Relaxed structures from a DFT study of W on Si's site in Si2CN4 (Aea2)

They can include metastable forms and reference structures, such as a clean host or a free molecule. Learned potentials proposed many of the starting structures, and made any amorphous part.

A periodic cell (C12N48Si23W, charge -4), relaxed in r2SCAN with forces of up to 0.91 eV/Å left:
84
Lattice="10.9346 0 0 5.4673 -6.963 -7.2743 5.4673 6.963 -7.2743" pbc="T T T"
C 16.394 0.071 -14.339
N 14.033 -1.172 -11.901
N 19.408 -1.1 -11.891
C 19.144 0.077 -11.874
C 13.591 -0.056 -11.762
N 18.831 1.231 -11.727
N 13.211 1.076 -11.571
Si 7.682 -4.17 -9.708
Si 13.148 -4.111 -9.689
Si 15.941 -2.938 -9.682
Si 10.377 -2.76 -9.656
Si 16.928 2.772 -9.704
Si 11.536 2.917 -9.725
Si 8.716 4.131 -9.669
Si 14.298 4.298 -9.708
N 16.373 -1.285 -9.466
C 16.467 -0.083 -9.481
N 10.698 -1.1 -9.429
C 10.94 0.087 -9.423
N 16.565 1.124 -9.439
N 11.175 1.27 -9.353
N 17.059 -4.041 -9.108
N 14.376 -3.161 -8.967
N 13.026 3.323 -8.967
N 11.641 -3.694 -8.936
N 8.88 -3.183 -8.92
N 7.536 3.095 -8.933
N 15.753 3.725 -8.911
N 10.263 3.823 -8.946
W 5.493 -5.118 -7.26
Si 11.477 -4.041 -7.251
Si 14.233 -2.74 -7.279
N 13.683 -1.094 -7.286
Si 7.708 2.718 -7.257
Si 13.215 2.946 -7.306
Si 10.42 4.19 -7.281
Si 16.005 4.166 -7.275
C 5.777 6.89 -7.294
Si 8.654 -2.995 -7.173
C 13.634 0.103 -7.18
N 11.138 -5.707 -7.051
N 14.847 -5.736 -6.986
N 8.195 -1.321 -6.976
C 8.159 -0.121 -7.01
N 8.129 1.1 -6.996
N 13.579 1.309 -7.039
N 5.697 5.687 -7.003
N 10.706 5.844 -7.031
N 7.629 -4.12 -6.582
N 12.966 -3.657 -6.493
N 10.264 -3.103 -6.522
N 15.695 -2.926 -6.515
N 6.189 3.064 -6.511
N 11.697 3.298 -6.537
N 8.919 3.743 -6.532
N 14.451 3.879 -6.529
Si 6.803 -4.789 -5.291
Si 4.878 -2.742 -4.865
Si 11.549 2.881 -4.862
Si 8.786 4.142 -4.857
Si 14.274 4.229 -4.862
Si 13.109 -4.093 -4.838
Si 10.422 -2.693 -4.831
N 11.251 -1.162 -4.841
C 11.22 0.038 -4.773
Si 6.027 2.847 -4.82
N 11.211 1.245 -4.684
C 5.41 0.059 -4.464
N 5.641 1.244 -4.484
N 5.158 -1.113 -4.366
N 11.592 -3.771 -4.086
N 6.084 -3.706 -4.099
N 3.37 -3.138 -4.068
N 8.988 -2.683 -4.053
N 7.536 3.237 -4.093
N 13.06 3.261 -4.126
N 10.284 3.778 -4.124
N 4.832 3.856 -4.077
N 2.787 1.169 -2.4
N 7.911 1.189 -2.329
C 2.785 -0.025 -2.238
N 2.823 -1.224 -2.051
C 8.251 0.062 -2.042
N 8.534 -1.082 -1.78

A periodic cell (C24N96Si47W, charge -4), relaxed in r2SCAN with forces of up to 0.20 eV/Å left:
168
Lattice="0 -13.9259 0 0 0 -14.5487 10.9346 -6.963 -7.2743" pbc="T T T"
N 10.179 -16.912 -21.106
Si 10.331 -16.694 -19.464
Si 7.626 -18.029 -19.401
Si 8.787 -9.681 -19.43
N 8.428 -8.059 -19.179
C 8.165 -6.882 -19.148
N 10.629 -15.065 -18.994
C 10.845 -13.887 -19.016
N 7.841 -5.732 -18.974
N 10.283 -10.064 -18.653
N 8.81 -17.047 -18.646
N 7.563 -10.649 -18.645
Si 8.713 -16.702 -16.984
Si 7.705 -11.037 -16.976
Si 10.418 -9.673 -16.985
Si 5.976 -4.14 -16.979
Si 4.884 -9.809 -16.923
N 8.299 -15.074 -16.665
C 8.21 -13.871 -16.737
N 8.118 -12.667 -16.744
N 5.233 -8.154 -16.688
N 10.78 -8.046 -16.723
C 5.423 -6.965 -16.72
N 5.611 -5.77 -16.698
N 7.49 -17.678 -16.23
N 10.24 -17.027 -16.237
N 6.184 -10.725 -16.222
N 3.391 -10.227 -16.203
N 8.911 -10.063 -16.215
N 4.745 -3.193 -16.226
Si 7.651 -18.019 -14.559
Si 4.884 -16.748 -14.556
Si 10.397 -16.703 -14.563
C 0.256 -14.049 -14.583
Si 6.02 -11.089 -14.538
Si 3.184 -10.027 -14.452
Si 8.748 -9.733 -14.533
Si 2.211 -4.322 -14.528
N 5.199 -15.106 -14.31
N 10.737 -15.062 -14.272
C 5.469 -13.928 -14.341
C 10.909 -13.871 -14.327
N 5.764 -12.759 -14.326
N 2.779 -8.343 -14.26
N 8.416 -8.098 -14.283
C 2.7 -7.148 -14.284
C 8.209 -6.912 -14.307
N 2.635 -5.927 -14.264
N 8.012 -5.723 -14.273
N 0.184 -1.331 -14.308
N 2.135 -11.131 -13.874
N 6.142 -17.666 -13.813
N 8.878 -17.063 -13.815
N 7.546 -10.714 -13.795
N 4.813 -10.156 -13.807
N 10.259 -10.091 -13.78
N 0.684 -3.966 -13.795
N 3.398 -3.27 -13.801
Si 1.298 -11.79 -12.584
N 5.775 -8.146 -12.18
Si 8.726 -16.728 -12.126
Si 7.686 -11.065 -12.11
Si 10.429 -9.771 -12.092
Si 4.967 -9.696 -12.137
C 5.67 -6.955 -12.059
Si 0.519 -4.165 -12.098
Si 5.981 -4.144 -12.144
Si 3.254 -2.845 -12.136
N 2.999 -15.145 -11.879
N 8.351 -15.092 -11.876
C 8.231 -13.892 -11.901
N 8.117 -12.691 -11.875
N 5.572 -5.752 -11.901
C 2.599 -14.01 -11.755
N 10.873 -8.168 -11.802
N 0.101 -5.729 -11.663
N 2.252 -12.867 -11.575
N 7.486 -17.68 -11.399
N 10.23 -17.112 -11.412
N 0.599 -10.674 -11.398
N 6.182 -10.732 -11.368
N 8.908 -10.1 -11.36
N 2.041 -3.794 -11.366
N 4.767 -3.197 -11.379
N 3.545 -9.706 -11.34
Si 0.575 -10.984 -9.75
Si 7.634 -18.096 -9.727
Si 10.422 -16.922 -9.678
Si 4.923 -16.729 -9.717
Si 6.017 -11.069 -9.697
Si 8.785 -9.784 -9.665
Si 3.345 -9.65 -9.733
N 7.871 -5.843 -9.664
Si 2.188 -4.112 -9.688
N 5.285 -15.099 -9.467
C 5.489 -13.909 -9.479
C 8.21 -6.986 -9.495
N 10.85 -15.276 -9.427
C 0.016 -13.807 -9.441
N 5.701 -12.723 -9.432
N 0.182 -12.618 -9.355
N 2.509 -5.72 -9.356
N 8.508 -8.149 -9.35
C 2.775 -6.899 -9.265
N 3.034 -8.061 -9.091
N 6.125 -17.701 -8.956
N 8.846 -17.15 -8.992
N 2.072 -10.607 -8.974
N 3.407 -3.132 -8.953
N 7.537 -10.726 -8.935
N 10.271 -10.268 -8.949
N 4.822 -10.136 -8.898
N 0.685 -3.687 -8.943
W 10.909 -19.097 -7.263
Si 8.713 -16.723 -7.306
N 8.121 -15.089 -7.29
Si 7.728 -11.078 -7.258
Si 2.221 -11.007 -7.32
Si 4.984 -9.75 -7.251
Si 10.516 -9.813 -7.283
Si 0.524 -4.084 -7.283
Si 5.964 -4.097 -7.269
Si 3.24 -2.756 -7.285
C 2.71 -13.855 -7.091
C 8.125 -13.896 -7.146
N 2.592 -12.657 -7.085
N 9.307 -19.717 -6.998
N 2.826 -15.059 -7.039
N 8.118 -12.693 -6.959
C 5.469 -6.924 -7.012
N 0.137 -5.712 -7.046
N 5.52 -5.717 -7.009
N 5.398 -8.128 -6.949
N 7.435 -17.624 -6.506
N 0.708 -10.673 -6.543
N 6.206 -10.716 -6.499
N 3.462 -10.107 -6.514
N 8.949 -10.087 -6.541
N 2.037 -3.742 -6.53
N 4.74 -3.111 -6.522
Si 0.549 -11.081 -4.864
Si 2.196 -4.15 -4.865
Si 4.889 -16.698 -4.837
Si 6.055 -11.057 -4.827
Si 3.289 -9.801 -4.833
N 0.178 -12.739 -4.748
N 2.603 -5.775 -4.663
N 5.196 -15.053 -4.563
C 0.054 -13.931 -4.65
C 5.475 -13.879 -4.588
N 5.755 -12.706 -4.556
N 2.928 -8.16 -4.566
C 2.763 -6.971 -4.64
N 6.098 -17.658 -4.093
N 2.07 -10.761 -4.126
N 4.802 -10.141 -4.074
N 0.679 -3.848 -4.105
N 3.382 -3.174 -4.093
N 2.749 -12.818 -2.393
Si 2.164 -11.202 -2.418
Si 0.529 -4.279 -2.43
Si 3.204 -2.876 -2.397
C 2.737 -14.01 -2.247
C 0.039 -7.119 -2.214
N 0.167 -5.912 -2.238
N 2.769 -15.212 -2.084
N 0.594 -11.078 -1.856
N 2.051 -3.941 -1.671

A periodic cell (C12N48Si23W, charge -3, atomic moments summing to 0.8 μB), relaxed in r2SCAN with forces of up to 0.41 eV/Å left:
84
Lattice="10.9346 0 0 5.4673 -6.963 -7.2743 5.4673 6.963 -7.2743" pbc="T T T"
C 16.352 0.054 -14.301
C 10.941 -0.021 -13.988
N 13.778 -1.157 -11.909
C 13.654 0.045 -11.887
N 19.335 -1.212 -11.815
C 19.112 -0.027 -11.848
N 13.536 1.242 -11.804
N 18.874 1.156 -11.817
Si 13.138 -4.104 -9.678
Si 10.435 -2.815 -9.711
Si 11.472 2.844 -9.711
Si 16.941 2.888 -9.659
Si 8.76 4.187 -9.697
Si 14.191 4.168 -9.686
Si 7.698 -4.278 -9.609
Si 15.881 -2.738 -9.586
N 10.959 -1.193 -9.59
N 15.893 -0.995 -9.621
C 11.022 0.009 -9.534
C 16.288 0.127 -9.484
N 11.092 1.212 -9.425
N 16.671 1.267 -9.303
N 8.943 -3.086 -8.973
N 11.611 -3.808 -8.938
N 14.247 -3.059 -8.945
N 12.973 3.202 -8.927
N 7.517 3.278 -8.928
N 10.258 3.788 -8.923
N 15.703 3.839 -8.924
W 16.92 -4.271 -7.966
Si 11.449 -4.103 -7.252
Si 8.738 -2.782 -7.301
Si 7.687 2.876 -7.268
Si 10.41 4.173 -7.25
Si 14.149 -2.772 -7.245
Si 13.122 2.859 -7.242
Si 15.875 4.18 -7.233
C 8.285 0.074 -7.078
N 8.137 1.272 -7.063
N 10.755 5.82 -7.053
N 13.53 -1.183 -6.999
N 8.454 -1.113 -7.035
C 13.516 0.02 -7.031
N 13.491 1.229 -7.007
N 11.014 -5.714 -6.938
N 5.357 5.738 -6.913
N 5.611 -5.812 -6.502
N 12.971 -3.821 -6.502
N 7.571 -3.696 -6.524
N 10.287 -3.08 -6.516
N 15.648 -3.008 -6.542
N 6.158 3.154 -6.531
N 11.642 3.275 -6.471
N 8.897 3.837 -6.495
N 14.358 3.788 -6.492
N 10.975 1.187 -4.967
Si 7.646 -4.096 -4.906
Si 4.916 -2.822 -4.9
Si 6.024 2.802 -4.858
Si 13.121 -4.157 -4.827
Si 10.395 -2.78 -4.828
Si 11.449 2.817 -4.773
Si 14.193 4.097 -4.801
Si 8.746 4.182 -4.808
C 10.868 0.018 -4.709
C 5.482 -0.018 -4.571
N 5.748 1.157 -4.639
N 10.749 -1.162 -4.459
N 5.229 -1.189 -4.444
N 11.61 -3.762 -4.072
N 6.151 -3.747 -4.099
N 3.419 -3.217 -4.078
N 8.885 -3.155 -4.079
N 12.981 3.138 -4.056
N 7.518 3.195 -4.09
N 4.799 3.744 -4.104
N 10.243 3.819 -4.046
N 3.253 1.238 -2.412
C 3.1 0.048 -2.306
N 2.964 -1.152 -2.151
C 8.193 0.029 -2.178
N 8.041 1.222 -2.154
N 11.428 1.74 -2.22
N 8.312 -1.173 -2.141

A periodic cell (C12N48Si23W, charge -3, atomic moments summing to 0.7 μB), relaxed in r2SCAN with forces of up to 0.96 eV/Å left:
84
Lattice="10.9346 0 0 5.4673 -6.963 -7.2743 5.4673 6.963 -7.2743" pbc="T T T"
C 11.283 -0.027 -14.433
C 16.389 0.068 -14.334
N 13.859 -1.155 -11.91
N 19.419 -1.118 -11.885
C 19.125 0.05 -11.877
C 13.677 0.033 -11.785
N 18.773 1.196 -11.744
N 13.512 1.211 -11.582
Si 7.666 -4.185 -9.734
Si 13.152 -4.102 -9.702
Si 15.944 -2.923 -9.665
Si 10.38 -2.796 -9.688
Si 16.934 2.782 -9.708
Si 11.499 2.873 -9.698
Si 8.724 4.117 -9.688
Si 14.25 4.18 -9.697
N 16.357 -1.26 -9.454
C 16.444 -0.059 -9.483
C 10.923 0.045 -9.457
N 16.527 1.152 -9.458
N 10.682 -1.138 -9.446
N 11.155 1.229 -9.398
N 17.074 -4.011 -9.08
N 14.369 -3.149 -8.968
N 11.641 -3.713 -8.945
N 8.882 -3.212 -8.949
N 7.531 3.104 -8.945
N 13.004 3.249 -8.938
N 10.253 3.802 -8.937
N 15.747 3.765 -8.949
Si 11.491 -4.058 -7.263
Si 14.246 -2.754 -7.273
Si 7.697 2.756 -7.264
Si 13.197 2.908 -7.267
Si 10.405 4.19 -7.275
Si 15.996 4.207 -7.281
W 5.537 -5.062 -7.157
Si 8.662 -2.943 -7.247
N 13.668 -1.118 -7.224
C 13.623 0.079 -7.119
N 11.121 -5.707 -7.033
N 14.89 -5.703 -7.021
N 8.268 -1.273 -7.029
C 8.195 -0.073 -7.041
N 8.134 1.14 -6.996
N 13.563 1.284 -6.97
N 5.666 5.711 -6.965
N 10.709 5.841 -7.036
N 14.432 3.884 -6.556
N 7.612 -3.992 -6.507
N 12.973 -3.673 -6.497
N 10.264 -3.105 -6.539
N 15.717 -2.939 -6.52
N 6.17 3.074 -6.538
N 11.668 3.28 -6.533
N 8.9 3.776 -6.529
Si 7.657 -4.164 -4.863
Si 13.134 -4.124 -4.851
Si 4.931 -2.787 -4.875
Si 10.394 -2.776 -4.854
Si 11.514 2.89 -4.857
Si 8.751 4.177 -4.854
Si 14.266 4.211 -4.879
Si 6.02 2.822 -4.849
C 10.967 0.051 -4.653
N 11.173 1.238 -4.686
N 10.761 -1.136 -4.586
C 5.433 0.021 -4.495
N 5.647 1.208 -4.548
N 5.206 -1.155 -4.367
N 6.177 -3.7 -4.073
N 11.618 -3.734 -4.093
N 3.434 -3.218 -4.071
N 8.892 -3.146 -4.096
N 7.526 3.222 -4.107
N 13.039 3.247 -4.146
N 4.817 3.809 -4.096
N 10.264 3.816 -4.118
N 2.772 1.16 -2.419
C 2.775 -0.037 -2.279
N 7.928 1.194 -2.325
C 8.226 0.033 -2.22
N 2.818 -1.239 -2.124
N 8.478 -1.144 -2.121

A periodic cell (C24N96Si47W, charge -3, atomic moments summing to 0.7 μB), relaxed in r2SCAN with forces of up to 0.10 eV/Å left:
168
Lattice="0 -13.9259 0 0 0 -14.5487 10.9346 -6.963 -7.2743" pbc="T T T"
N 10.228 -16.934 -21.086
Si 7.646 -18.06 -19.399
Si 10.39 -16.756 -19.448
Si 8.79 -9.712 -19.434
N 8.455 -8.092 -19.142
C 8.162 -6.921 -19.145
N 10.671 -15.121 -18.972
C 10.888 -13.942 -19.025
N 7.804 -5.777 -19.012
N 7.549 -10.674 -18.664
N 10.272 -10.138 -18.651
N 8.886 -17.154 -18.625
Si 8.723 -16.749 -16.98
Si 7.691 -11.075 -16.998
Si 4.903 -9.805 -16.957
Si 10.421 -9.755 -16.987
Si 5.979 -4.139 -16.974
C 8.2 -13.914 -16.773
N 8.072 -12.712 -16.771
N 8.322 -15.113 -16.715
N 5.259 -8.159 -16.708
N 10.795 -8.13 -16.71
C 5.429 -6.965 -16.736
N 5.595 -5.769 -16.706
N 7.491 -17.699 -16.214
N 10.23 -17.088 -16.206
N 6.178 -10.737 -16.235
N 3.404 -10.217 -16.232
N 8.908 -10.12 -16.224
N 4.753 -3.189 -16.216
Si 6.018 -11.097 -14.556
Si 7.651 -18.046 -14.543
Si 4.894 -16.75 -14.546
Si 10.387 -16.739 -14.538
Si 3.189 -9.956 -14.527
Si 8.747 -9.768 -14.548
Si 2.211 -4.279 -14.535
C 0.326 -14.014 -14.419
W 0.042 -12.092 -14.438
N 5.239 -15.114 -14.281
N 10.747 -15.103 -14.276
C 5.458 -13.927 -14.325
C 10.918 -13.911 -14.313
N 5.693 -12.745 -14.311
N 2.816 -8.292 -14.28
N 8.374 -8.138 -14.287
C 2.729 -7.094 -14.303
C 8.199 -6.945 -14.31
N 2.665 -5.88 -14.265
N 8.024 -5.753 -14.274
N 0.185 -1.313 -14.222
N 6.136 -17.691 -13.801
N 8.871 -17.088 -13.79
N 2.14 -11.01 -13.795
N 7.538 -10.741 -13.802
N 4.807 -10.136 -13.827
N 10.257 -10.126 -13.792
N 0.684 -3.961 -13.801
N 3.396 -3.237 -13.799
Si 2.163 -11.183 -12.153
Si 8.734 -16.739 -12.102
Si 7.682 -11.08 -12.117
Si 4.91 -9.793 -12.15
Si 10.429 -9.791 -12.105
Si 0.529 -4.199 -12.111
Si 5.976 -4.131 -12.127
Si 3.236 -2.822 -12.135
N 2.874 -15.134 -11.881
N 8.385 -15.095 -11.868
C 8.221 -13.902 -11.882
N 5.277 -8.152 -11.871
C 5.434 -6.957 -11.914
N 5.587 -5.76 -11.902
C 2.694 -13.943 -11.771
N 8.059 -12.706 -11.845
N 10.858 -8.185 -11.836
N 0.161 -5.785 -11.705
N 2.538 -12.765 -11.571
N 7.478 -17.672 -11.382
N 10.235 -17.129 -11.38
N 6.165 -10.722 -11.382
N 3.422 -10.179 -11.381
N 8.9 -10.11 -11.373
N 2.047 -3.808 -11.368
N 4.756 -3.172 -11.375
N 0.699 -10.686 -11.349
Si 7.648 -18.071 -9.704
Si 4.92 -16.72 -9.706
Si 0.528 -11.066 -9.706
Si 6.019 -11.068 -9.702
Si 3.266 -9.789 -9.728
Si 8.788 -9.761 -9.679
Si 2.203 -4.142 -9.695
Si 10.45 -16.918 -9.645
N 7.858 -5.818 -9.639
N 5.249 -15.077 -9.468
C 0.002 -13.893 -9.459
C 5.46 -13.89 -9.476
N 2.9 -8.148 -9.471
C 2.741 -6.955 -9.462
C 8.206 -6.961 -9.499
N 10.867 -15.263 -9.422
N 0.141 -12.698 -9.398
N 5.668 -12.703 -9.425
N 8.502 -8.128 -9.384
N 2.587 -5.759 -9.385
N 8.867 -17.131 -8.967
N 7.527 -10.698 -8.956
N 4.786 -10.116 -8.957
N 6.136 -17.668 -8.944
N 2.042 -10.716 -8.938
N 10.271 -10.232 -8.949
N 0.69 -3.768 -8.945
N 3.407 -3.155 -8.947
Si 8.754 -16.722 -7.276
Si 2.206 -11.07 -7.271
Si 7.72 -11.056 -7.277
Si 10.523 -9.777 -7.272
Si 4.954 -9.736 -7.288
Si 0.53 -4.129 -7.275
Si 5.988 -4.079 -7.261
Si 3.245 -2.792 -7.273
N 8.197 -15.08 -7.217
N 9.367 -19.677 -7.059
C 8.146 -13.883 -7.129
C 5.443 -6.9 -7.053
N 2.82 -15.101 -7.021
C 2.703 -13.901 -7.045
N 2.583 -12.703 -7.011
N 8.079 -12.675 -6.995
N 5.292 -8.098 -7.041
N 0.151 -5.755 -7.017
N 5.561 -5.702 -7.01
N 8.946 -10.08 -6.552
N 7.462 -17.619 -6.495
N 0.69 -10.719 -6.524
N 6.191 -10.675 -6.535
N 3.444 -10.118 -6.535
N 2.043 -3.779 -6.524
N 4.752 -3.116 -6.511
Si 6.044 -11.055 -4.867
Si 2.201 -4.159 -4.851
Si 4.904 -16.7 -4.826
Si 0.54 -11.103 -4.84
Si 3.282 -9.802 -4.85
N 0.178 -12.754 -4.683
C 0.047 -13.947 -4.636
C 5.46 -13.879 -4.621
N 5.714 -12.701 -4.644
N 2.913 -8.169 -4.586
C 2.758 -6.976 -4.631
N 2.611 -5.779 -4.626
N 5.205 -15.057 -4.547
N 6.129 -17.647 -4.083
N 2.073 -10.772 -4.136
N 4.799 -10.139 -4.101
N 0.679 -3.855 -4.102
N 3.393 -3.18 -4.087
N 2.786 -12.807 -2.387
Si 2.176 -11.208 -2.437
Si 0.522 -4.264 -2.42
Si 3.215 -2.867 -2.395
C 2.758 -14 -2.242
C 0.042 -7.104 -2.197
N 0.157 -5.895 -2.206
N 2.787 -15.201 -2.082
N 0.645 -11.047 -1.798
N 2.051 -3.92 -1.674

A periodic cell (C12N48Si23W, charge -1, atomic moments summing to 0.9 μB), relaxed in r2SCAN with forces of up to 0.28 eV/Å left:
84
Lattice="10.9346 0 0 5.4673 -6.963 -7.2743 5.4673 6.963 -7.2743" pbc="T T T"
C 16.364 0.057 -14.269
N 13.607 -1.208 -11.97
N 19.295 -1.226 -11.931
C 19.169 -0.023 -11.901
C 13.604 -0.008 -11.846
N 19.028 1.176 -11.812
N 13.579 1.187 -11.661
Si 15.731 -2.57 -9.778
Si 13.155 -4.169 -9.698
Si 10.46 -2.804 -9.712
Si 11.475 2.845 -9.675
Si 17.018 2.87 -9.695
Si 8.781 4.273 -9.704
Si 7.602 -3.978 -9.6
N 15.648 -0.878 -9.634
Si 14.241 4.128 -9.637
N 10.834 -1.159 -9.505
C 10.921 0.043 -9.464
C 16.243 0.167 -9.537
N 10.991 1.248 -9.367
N 16.823 1.217 -9.391
N 17.1 -3.246 -9.114
N 14.356 -3.205 -8.953
N 11.662 -3.763 -8.935
N 8.98 -3.179 -8.928
N 13.005 3.143 -8.921
N 7.565 3.307 -8.939
N 15.752 3.733 -8.909
N 10.298 3.902 -8.945
N 15.972 -6.122 -7.631
W 6.176 -4.507 -7.571
Si 7.73 2.782 -7.307
Si 11.516 -4.1 -7.25
Si 8.809 -2.852 -7.236
Si 14.302 -2.892 -7.25
N 8.221 1.172 -7.173
Si 13.11 2.74 -7.246
Si 15.907 3.985 -7.214
Si 10.421 4.193 -7.249
C 16.119 6.674 -7.237
C 8.268 -0.034 -7.107
N 11.029 -5.706 -6.994
N 13.893 -1.258 -6.974
N 8.32 -1.235 -6.994
C 13.621 -0.087 -7.028
N 13.329 1.087 -7.022
N 10.745 5.824 -6.931
N 5.336 5.556 -6.758
N 13.048 -3.841 -6.517
N 15.778 -3.257 -6.516
N 10.371 -3.049 -6.503
N 6.201 2.992 -6.522
N 11.626 3.213 -6.496
N 14.384 3.617 -6.499
N 8.893 3.789 -6.548
N 7.739 -3.904 -6.447
Si 5.009 -2.872 -4.894
Si 14.23 4.089 -4.85
Si 8.685 4.168 -4.894
Si 7.756 -4.151 -4.78
Si 13.213 -4.146 -4.832
Si 10.465 -2.749 -4.812
Si 6.026 2.741 -4.826
Si 11.458 2.896 -4.8
N 5.437 -1.249 -4.607
C 5.521 -0.051 -4.571
N 10.803 -1.116 -4.489
C 10.885 0.09 -4.537
N 5.599 1.152 -4.463
N 10.947 1.296 -4.524
N 10.225 3.945 -4.164
N 6.212 -3.808 -4.072
N 11.691 -3.737 -4.092
N 3.483 -3.146 -4.082
N 7.548 3.127 -4.109
N 13.021 3.131 -4.081
N 4.825 3.768 -4.107
N 8.959 -3.149 -4.043
N 2.955 -1.012 -2.23
N 7.95 1.143 -2.187
C 8.192 -0.033 -2.136
C 2.512 0.107 -2.087
N 8.411 -1.218 -2.027
N 2.07 1.246 -1.911

A periodic cell (C12N48Si23W, charge -1, atomic moments summing to 0.8 μB), relaxed in r2SCAN with forces of up to 0.22 eV/Å left:
84
Lattice="10.9346 0 0 5.4673 -6.963 -7.2743 5.4673 6.963 -7.2743" pbc="T T T"
C 16.399 0.016 -14.321
C 10.665 0.062 -14.035
N 13.833 -1.155 -11.906
C 13.634 0.032 -11.936
N 13.428 1.221 -11.917
N 19.305 -1.198 -11.823
C 19.099 -0.008 -11.831
N 18.873 1.175 -11.772
N 15.767 -3.109 -11.282
Si 8.007 -4.48 -9.841
Si 13.156 -4.146 -9.68
Si 10.432 -2.834 -9.702
Si 11.482 2.822 -9.715
Si 16.934 2.898 -9.661
Si 8.76 4.147 -9.662
Si 14.185 4.148 -9.699
Si 15.903 -2.656 -9.561
N 10.732 -1.195 -9.46
N 15.758 -0.953 -9.54
C 10.937 -0.008 -9.504
N 11.134 1.18 -9.494
C 16.2 0.162 -9.44
N 16.607 1.29 -9.293
N 17.547 -5.001 -9.051
N 8.931 -3.277 -8.975
N 11.647 -3.774 -8.927
N 14.368 -3.241 -8.878
N 7.516 3.243 -8.919
N 12.994 3.156 -8.937
N 10.266 3.745 -8.917
N 15.714 3.877 -8.938
W 5.877 -4.133 -7.679
Si 8.727 -2.805 -7.334
Si 7.697 2.862 -7.255
Si 10.436 4.145 -7.251
Si 15.885 4.223 -7.253
Si 11.447 -4.129 -7.25
Si 14.088 -2.738 -7.239
N 13.384 -1.186 -7.203
N 8.391 -1.15 -7.211
Si 13.148 2.834 -7.246
C 8.239 0.043 -7.137
C 13.475 0.014 -7.106
N 10.832 5.778 -7.051
N 11.028 -5.746 -6.986
N 8.095 1.236 -7.022
N 13.541 1.212 -6.963
N 5.295 5.821 -6.913
N 5.133 -5.704 -6.577
N 7.496 -3.698 -6.562
N 12.954 -3.804 -6.481
N 10.238 -3.13 -6.529
N 15.596 -2.845 -6.499
N 6.186 3.243 -6.526
N 11.652 3.213 -6.473
N 8.932 3.8 -6.484
N 14.375 3.806 -6.527
Si 7.613 -4.104 -4.902
Si 6.059 2.842 -4.864
Si 13.115 -4.145 -4.809
Si 10.375 -2.793 -4.843
Si 4.887 -2.732 -4.836
Si 11.488 2.854 -4.779
Si 14.229 4.146 -4.85
Si 8.791 4.184 -4.806
N 5.824 1.181 -4.725
C 5.518 0.028 -4.57
C 10.885 0.033 -4.616
N 11.045 1.225 -4.643
N 10.709 -1.161 -4.545
N 5.226 -1.127 -4.359
N 6.129 -3.718 -4.106
N 11.599 -3.747 -4.072
N 3.402 -3.184 -4.056
N 8.861 -3.183 -4.104
N 13.053 3.125 -4.113
N 7.553 3.224 -4.072
N 4.813 3.761 -4.102
N 3.539 1.094 -2.711
C 3.261 -0.05 -2.411
N 8.257 -1.214 -2.161
C 8.148 -0.015 -2.205
N 8.017 1.18 -2.19
N 2.986 -1.178 -2.071

A periodic cell (C12N48Si23W, charge +2), relaxed in HSE06 with forces of up to 0.12 eV/Å left:
84
Lattice="10.9346 0 0 5.4673 -6.963 -7.2743 5.4673 6.963 -7.2743" pbc="T T T"
C 10.901 -0.187 -14.266
C 16.383 0.01 -14.323
N 19.274 -1.185 -11.917
C 13.677 0.009 -11.894
C 19.135 0.007 -11.913
N 13.534 1.203 -11.899
N 19.003 1.198 -11.865
N 13.81 -1.178 -11.85
Si 7.766 -4.178 -9.774
Si 15.837 -2.737 -9.768
Si 13.158 -4.163 -9.708
Si 10.445 -2.793 -9.721
Si 11.451 2.824 -9.693
Si 16.946 2.812 -9.725
Si 8.713 4.141 -9.681
Si 14.208 4.16 -9.682
C 10.925 0.015 -9.459
C 16.429 0.003 -9.459
N 11.082 1.202 -9.455
N 16.586 1.18 -9.489
N 10.762 -1.172 -9.41
N 16.275 -1.188 -9.362
N 17.116 -3.756 -9.06
N 11.655 -3.765 -8.958
N 8.923 -3.194 -8.974
N 12.97 3.195 -8.966
N 15.715 3.732 -8.952
N 10.24 3.806 -8.957
N 14.401 -3.206 -8.938
N 7.507 3.166 -8.944
W 5.954 -4.182 -7.3
Si 11.472 -4.156 -7.289
Si 8.809 -2.776 -7.316
Si 14.106 -2.765 -7.298
Si 7.697 2.779 -7.28
Si 13.11 2.831 -7.291
Si 15.874 3.964 -7.277
Si 10.396 4.166 -7.279
N 13.732 -1.172 -7.059
C 8.218 -0.023 -7.058
C 13.612 0.023 -7.075
N 5.519 -5.926 -6.963
N 11.065 -5.763 -7.037
N 8.268 -1.227 -7.021
N 8.154 1.168 -7.045
N 13.489 1.207 -7.04
N 5.371 5.609 -6.98
N 10.756 5.787 -7.008
N 7.566 -3.79 -6.508
N 12.988 -3.802 -6.532
N 10.274 -3.156 -6.535
N 15.647 -3.09 -6.47
N 6.166 3.051 -6.521
N 11.61 3.189 -6.535
N 8.872 3.8 -6.543
N 14.358 3.755 -6.538
Si 13.141 -4.147 -4.85
Si 10.425 -2.786 -4.855
Si 11.467 2.825 -4.865
Si 8.723 4.159 -4.875
Si 14.216 4.162 -4.875
Si 7.707 -4.137 -4.773
Si 4.921 -2.76 -4.754
Si 6.013 2.806 -4.824
N 10.795 -1.161 -4.618
C 10.935 0.028 -4.61
N 5.334 -1.166 -4.546
C 5.473 0.026 -4.53
N 5.612 1.209 -4.46
N 11.073 1.219 -4.543
N 6.152 -3.784 -4.114
N 11.629 -3.772 -4.113
N 3.408 -3.165 -4.082
N 8.905 -3.137 -4.092
N 7.533 3.18 -4.103
N 13.014 3.158 -4.141
N 4.803 3.822 -4.123
N 10.254 3.831 -4.137
N 2.862 -1.183 -2.173
C 2.688 -0.006 -2.15
C 8.244 0.003 -2.162
N 8.079 1.19 -2.159
N 8.427 -1.179 -2.101
N 2.488 1.183 -2.055
